Calculated properties

1. Y4Ag [I4/mmm]: r²SCAN resistivity–mean free path product along the worst axis 61.4 ×10⁻¹⁶ Ω m²
2. Mg6Ga8Al [R-3]: r²SCAN Fermi-level density of states 0.39 per eV per atom
3. Na3Ba(O2)4 [I4/mmm]: r²SCAN magnitude of e²qQ/h at the O site 15.3 MHz, highest pure quadrupole resonance frequency of oxygen 4.56 MHz
4. NiPt [I41/amd]: r²SCAN magnetic moment 0.64 μB per atom [expt.: Ni0.5Pt0.5 (alloy, Fm-3m): saturation moment per atom = 0.22 μB (average moment per atom)]